According to HSE06, Ga₃In₂P₂As₃ in Imm2 (+2% biaxial strain in the (001) plane) has a theoretical smallest direct gap of 1.001 eV, an energy relative to the unstrained cell of 6.442 meV/atom and a mean in-plane stress, positive in tension of 2.101 GPa. At the HSE06 level, Zn₃CdSe₂Te₂ in Cm (+2.4% biaxial strain in the (001) plane) shows a theoretical smallest direct gap of 1.371 eV, an energy relative to the unstrained cell of 7.343 meV/atom and a mean in-plane stress, positive in tension of 1.747 GPa. According to HISS, PbTiSr₂O₆ in Fm3̄m (on the lattice of Ba2TiPbO6) has a theoretical smallest direct gap of 3.703 eV. According to HSE06, PtSr₃O₄ in I4/mmm has a theoretical smallest direct gap of 3.778 eV. At the LDA+U level, La2Mn2O3Te2 in I4/mmm shows a theoretical smallest direct gap of 1.672 eV. According to DSH, CsLiTiF6 in P312 has a theoretical smallest direct gap of 11.28 eV. At the SCAN0 level, Hg₃BeTe₄ in P3m1 shows a theoretical smallest direct gap of 0.937 eV. At the HSE06 level, Rb2PbCd2Se4 in C2/m (+2% uniaxial strain along [010]) shows a theoretical smallest direct gap of 2.662 eV. According to PBEsol+D3, BaPbF6 in R-3 has a theoretical smallest direct gap of 3.260 eV. At the SCAN level, HfSnSi₂O₈ in Cmmm shows a theoretical smallest direct gap of 3.620 eV. According to LDA, TiCaN₂ in R3̄m (on the lattice of CaHfN2) (remark: doubtful: the gap is so narrow that the bands may be crossed or inverted) has a theoretical smallest direct gap of 0.912 eV. At the optB88-vdW level, In2Ga5AlAs8 in P3m1 (on the lattice of In2Ga5AlP8) shows a theoretical smallest direct gap of 0.196 eV. At the PBEsol level, OsThH₆ in R3̄m (+3% biaxial strain in the (10-10) plane) shows a theoretical smallest direct gap of 2.344 eV. According to M06-2X, BiLiSSe in R3m has a theoretical smallest direct gap of 4.324 eV. In the lab, HfSrO3 (Pnma) shows a band gap of 6.1 eV (film, spectroscopic ellipsometry). According to r2SCAN0, HfSrO₃ in Imma has a theoretical smallest direct gap of 6.896 eV. At the GW (G0W0 from PBE) level, Ti₂PbO₅ in Pmmn shows a theoretical smallest direct gap of 4.654 eV.